Cs3BS3 (P21/c): theory against experiment

Volume. Calculations give 32.44 Å³/atom with r²SCAN+rVV10, 34.09 Å³/atom with r²SCAN and 34.93 Å³/atom with HSE06. Measurements give 33.02 Å³/atom (diffraction).